DFT results

Q: What does PBEsol+SOC give for NiCu5 (P-6m2)?
A: The density of states within about 0.2 eV of the Fermi energy is 0.474 states/eV per atom.

Task: estimate the DFT (PBEsol) result for Cu2SiSeS3 (P1).
Answer: lowest zone-centre optic mode frequency (negative when imaginary) 84.42 cm^-1

Q: What does rVV10 give for ZrTiS6 (Pm)?
A: The mean atomic volume is 20 Å3/atom.

Q: What does WC give for NiPtAl2 (P4/mmm) (using the RuPtAl2 cell parameters)?
A: The density of states within about 0.2 eV of the Fermi energy is 0.404 states/eV per atom, the avg. Fermi velocity vF is 7.033 10⁵ m/s and the maximum local spin moment is 0.000 μ_B.

Task: estimate the DFT (r2SCAN) result for PbSi5C4Ge2 (P3m1) (remark: without LO-TO splitting).
Answer: highest-frequency Γ mode without LO–TO splitting 836 cm^-1

Q: What does r2SCAN+D4 give for LiBeAs (P6_3mc)?
A: The average electron effective mass is 0.39 m_0.

Task: estimate the vdW-DF-C09 result for ZrAgCu4 (F-43m).
Answer: mean atomic volume 14 Å3/atom

Task: estimate the DFT (r2SCAN) result for CaMgTl2Br3Cl3 (P1) (remark: doubtful).
Answer: average electron effective mass 0.44 m_0

Task: estimate the DFT (r2SCAN) result for Mg2CuAlSe4 (I-42m) (-3% (100) biaxial strain).
Answer: lowest zone-centre optic mode frequency (negative when imaginary) 62.90 cm^-1

Task: estimate the PET-OMat-S (machine-learned potential) result for YCo2NiB (P4/mmm).
Answer: polycrystalline shear modulus in the Voigt-Reuss-Hill approximation 65.20 GPa, E_Hill 171.8 GPa, C11 300.7 GPa, C12 97.20 GPa, C13 79.68 GPa and C33 300.5 GPa

Task: estimate the DFT (PBEsol) result for Cu2GaAlSe2S2 (P1).
Answer: mean atomic volume 20 Å3/atom

Q: What does MS2 give for FrRb2Ag3Bi2 (R-3m)?
A: The E_form is -0.2 eV/atom.

Q: What does hybrid DFT (HSE06) give for MgBeSe2 (Cm)?
A: The mean atomic volume is 21 Å3/atom.

Task: estimate the PET-MAD-S 1.6 (machine-learned potential) result for Ag2Zn2AlGaTe6 (P1) (at 3 GPa) (remark: without LO-TO splitting).
Answer: highest-frequency Γ mode without LO–TO splitting 338 cm^-1

Q: What does DFT (PBEsol) give for Rb2NaP (P6_3/mmc) (+1.5% (0001) biaxial strain)?
A: The lowest zone-centre optic mode frequency (negative when imaginary) is 53.08 cm^-1.

Q: What does DFT (PBEsol) give for Cd3BeSe4 (R3m)?
A: The mean atomic volume is 25 Å3/atom.

Task: estimate the DFT (r2SCAN) result for NaCaAs (F-43m).
Answer: mean atomic volume 28 Å3/atom

Task: estimate the DFT (r2SCAN) result for ScCu4Al (F-43m).
Answer: cell parameter a 6.892 Å, mass density 6.616 g cm⁻³ and mean nearest-neighbour (NN) spacing 2.573 Å

Q: What does HISS+SOC give for InAlP2 (I-42d) (-3% (001) biaxial strain)?
A: The computed electronic band gap is 2.5 eV.
In experiments on Al0.5In0.5P (alloy, F-43m), the smallest direct gap is 2.69 eV (film, 5 K).

Task: estimate the DFT (PBEsol) result for GeSi4 (Imma).
Answer: computed electronic band gap 0.4 eV
As measured, Si0.8Ge0.2 (alloy, amorphous) has an optical gap of 1.62 eV (film, hydrogenated (a-Si1-xGex:H), glow discharge).

Task: estimate the hybrid DFT (HSE06) result for SrHgSi (P6_3/mmc).
Answer: E_form -0.4 eV/atom

Task: estimate the DFT (LDA) result for Zr2HfNbSe8 (C2/m) (+1% (100) biaxial strain).
Answer: density of states within about 0.4 eV of the Fermi energy 0.371 states/eV per atom

Task: estimate the DFT (r2SCAN) result for ScLaNi4 (F-43m).
Answer: electron-phonon coupling strength λ 0.215 and electron mean free path at 300 K 6.761 nm

Q: What does DFT (PBEsol) give for ZrGeO4 (I4_1/amd) (+1% (001) biaxial strain)?
A: The lowest zone-centre optic mode frequency (negative when imaginary) is 112.9 cm^-1, the κl,avg (300 K) is 13.33 W m-1 K-1, the phonon thermal conductivity κph in the plane normal to c at 300 K is 12.08 W m-1 K-1, the κph ∥ c at 300 K is 15.82 W m-1 K-1 and the κl,avg (300 K, no isotope scattering) is 13.54 W m-1 K-1.